DFT results

MoWS4 in P-6m2, neutral W on the Mo site, +1.6% biaxial strain in the (0001) plane, 24-atom supercell
functional: DFT (LDA)
theoretical width of the largest electronic gap close to EF: 0.690 eV
theoretical energy separation between the highest filled and lowest empty states: 0.690 eV
observed: undoped MoWS4 (alloy, P63/mmc): band gap = 1.4 eV (photoluminescence at ambient conditions)

CdSnO3, slab model of the (0001) surface, roughly 15 angstroms thick, using the ordered phase's crystallographic axes
functional: HSE06@PBE
VBM depth below vacuum: 7.52 eV

In2GaSb3 in P3m1, (11-20) facet, 9.0 Å thick film
functional: DFT-PBEsol
γ_surf: 0.44 J/m2

CaLa2S4 in I-42d
functional: DFT-r2SCAN
cell parameter a: 8.685 Å
c: 8.750 Å

Nb5Te4 in I4/m
functional: DFT (LDA)
remark: doubtful: it includes the strain energy of another functional's geometry
formation enthalpy: -0.36 eV per atom

RuCoAl2 in Fm-3m, Cd-on-Al substitution, 1-in-16 replacement
functional: DFT-PBEsol
remark: doubtful
ΔE_sub: 2.96 eV

Hf2Sn2S3Te3Se2 in Pm
functional: r2SCAN+D3(BJ)
formation enthalpy: -0.85 eV per atom

SrHfSbBi in R3m, (11-20) facet, 4.3 Å thick film
functional: DFT-PBEsol
theoretical energy gap: 0.74 eV

Si5CGe4 in Imm2, (100) facet, 7.5 Å thick film
functional: DFT-r2SCAN
VBM depth below vacuum: 4.94 eV

Nb6AlSiC4 in P-6m2
functional: DFT-PBE
electronic DOS in a window of about ±0.4 eV centered on the Fermi energy: 0.390 states/eV per atom

SnCu, slab model of the (10-10) surface, thickness ~11 Å, Pt replacing the outermost Sn atoms
functional: DFT (LDA)
E_vac − EF: 4.37 eV

CuInPI in I212121
functional: DFT-PBE
cell parameter a: 5.870 Å
b-axis length: 6.112 Å
c: 12.53 Å

LaGaTe3 in P3m1
functional: PBE+D3(BJ)
mean atomic volume: 34.4 Å3/atom

MgSiN2 in R3m, (11-20) facet, 4.6 Å thick film
functional: HSE06@PBE
VBM depth below vacuum: 5.97 eV

Ga2AlAs2Sb in Cm, (010) facet, 4.2 Å thick film
functional: HSE06@PBE
VBM depth below vacuum: 5.58 eV

Hf2IrAgSn2 in R3m
functional: DFT (LDA)
cell parameter a: 4.453 Å
c: 21.74 Å

LaAlO3 in I4/mcm, neutral O vacancy defect (site 1 of 2), 40-atom host supercell
functional: DFT-PBE
average displacement of first-nearest-neighbor atoms away from the defect site: 0.009 Å
maximum displacement of a host atom from its unrelaxed position: 0.071 Å

KNaMg2As2 in P4mm, neutral Mg vacancy, 24-atom cell
functional: DFT-PBEsol
remark: doubtful
total magnetic moment per cell: 0.224 μB
largest atomic spin magnetic moment: 0.029 μB

La3LuO6 in Cm, (010) surface, 7.7 Å film
functional: DFT-PBE
remark: doubtful: it includes the strain energy of another functional's geometry
γ_surf: 0.90 J/m2

InGaSe2 in R3m, sheet, 1 layer
functional: PBEsol+D3(BJ)
remark: doubtful
VBM depth below vacuum: 6.07 eV

SnSi2S3O3 in P1
functional: PBE+D3
electron effective mass: 0.52 m_0

MgZn5O6 in Cm, neutral Zn vacancy defect (site 5 of 5), 36-atom host supercell
functional: DFT-PBE
remark: doubtful: the moment doesn't fit the electron count, so bands are partly filled on this k-mesh
total magnetic moment per cell: 1.853 μB
largest atomic spin magnetic moment: 0.225 μB

Tl3InS4 in I422
functional: vdW-DF
largest normal-mode wavenumber at the simulation cell's Brillouin-zone center: 264.6 cm⁻¹

ZrTa2C3 in P2/m, neutral Ta vacancy defect (site 1 of 3), supercell size: 24 atoms, reference: pure elements
functional: DFT-PBEsol
formation energy E_f: 5.97 eV